DFT results

As2 Ga3 P1 in No. 186 by revPBE => V/N 23.5 Å³/atom
C2 Ta1 Zr1 in No. 166 by PBE => V/N 12.0 Å³/atom
N6 Ta3 V1 W2 in No. 25, -1.5% biaxial strain in the (001) plane by PET-OMAD-S (machine-learned potential) => V/N 9.9 Å³/atom
Al1 Ba4 Sn3 in No. 25, +2.4% biaxial strain in the (001) plane by RPBE => V/N 42.6 Å³/atom
Hf2 K1 O6 Sc1 in No. 123 by PBEsol => V/N 13.0 Å³/atom
zinc-blende cadmium telluride by PBE+D3 => V/N 35.3 Å³/atom [experiment: volume 34.01 Å³/atom (diffraction)]
Co1 Te2 Zn1 in No. 164 by PET-OMat-S (machine-learned potential) => V/N 20.6 Å³/atom
Ga3 P1 Sb2 in No. 44, -2.4% biaxial strain in the (010) plane by PBEsol => V/N 24.6 Å³/atom